Calculated properties

## LaFBrI (R3m), Te substituting for I, 1 in 7
PBE0 results
theoretical widest gap near the Fermi level: 2.236 eV
net spin moment of the cell: 1 μB
largest spin moment on one atom: 0.531 μB

## FrNa2Cu3P2 (R-3m)
DSH results
theoretical widest gap near the Fermi level: 1.705 eV
theoretical gap between filled and empty levels: 1.705 eV

## ordered Cd0.25Zn0.75Te (Pmm2), v(Te)^{0} (next to 2 Cd and 2 Zn), 32-atom cell
vdW-DF3-opt2 results
theoretical widest gap near the Fermi level: 1.385 eV
theoretical gap between filled and empty levels: 1.385 eV

## MgZn6S7 (R3m), N(S) (site 7 of 7), 1 in 21
HSE06 results
theoretical widest gap near the Fermi level: 3.272 eV
theoretical gap between filled and empty levels: 0.000 eV

## BeCdGeO4 (I-4)
PBEsol results
theoretical widest gap near the Fermi level: 2.468 eV
theoretical gap between filled and empty levels: 2.468 eV

## ordered BeSe0.5Te0.5 (P-4m2), S(Se), 1 in 16
HSE06 results
theoretical widest gap near the Fermi level: 2.586 eV
theoretical gap between filled and empty levels: 2.586 eV

## CdHg2ZnTe4 (P-42m), Ga(Zn), 1 in 4
HSE06 results
theoretical widest gap near the Fermi level: 0.589 eV
theoretical gap between filled and empty levels: 0.000 eV

## sillimanite (Al2SiO5) (Pnma)
LDA results
theoretical widest gap near the Fermi level: 5.083 eV
theoretical gap between filled and empty levels: 5.083 eV
observed: band gap = 9.1 eV (single crystal, XPS valence edge plus core-level electron energy loss onset)

## CsAuF4 (C2/m)
DD-r2SCANH results
theoretical widest gap near the Fermi level: 7.304 eV
theoretical gap between filled and empty levels: 7.304 eV

## Ga2AlPSb2 (P1)
HISS+SOC results
theoretical widest gap near the Fermi level: 0.973 eV
theoretical gap between filled and empty levels: 0.973 eV

## ordered Cd0.5Hg0.5Te (P3m1)
HSE06 results
theoretical widest gap near the Fermi level: 0.643 eV
theoretical gap between filled and empty levels: 0.643 eV

## CaSi2O5 (P-1)
DD-r2SCANH results
theoretical widest gap near the Fermi level: 8.888 eV
theoretical gap between filled and empty levels: 8.888 eV

## P4N3Cl11 (R3), C(N), 1 in 6
vdW-DF2 results
theoretical widest gap near the Fermi level: 2.147 eV
theoretical gap between filled and empty levels: 0.562 eV

## Mg3CdZn2Te6 (Cm)
HSE06 results
theoretical widest gap near the Fermi level: 2.349 eV
theoretical gap between filled and empty levels: 2.349 eV

## Sb3AsS6, v(S)^{0} (site 5 of 6) in a sheet, 40-atom cell
HISS results
theoretical widest gap near the Fermi level: 1.399 eV
theoretical gap between filled and empty levels: 1.399 eV

## SrNi2TeO6 (R3), v(Ni)^{0} (site 2 of 2), 40-atom cell
HSE06 results
theoretical widest gap near the Fermi level: 2.220 eV
theoretical gap between filled and empty levels: 0.412 eV
net spin moment of the cell: 0.000 μB
largest spin moment on one atom: 1.707 μB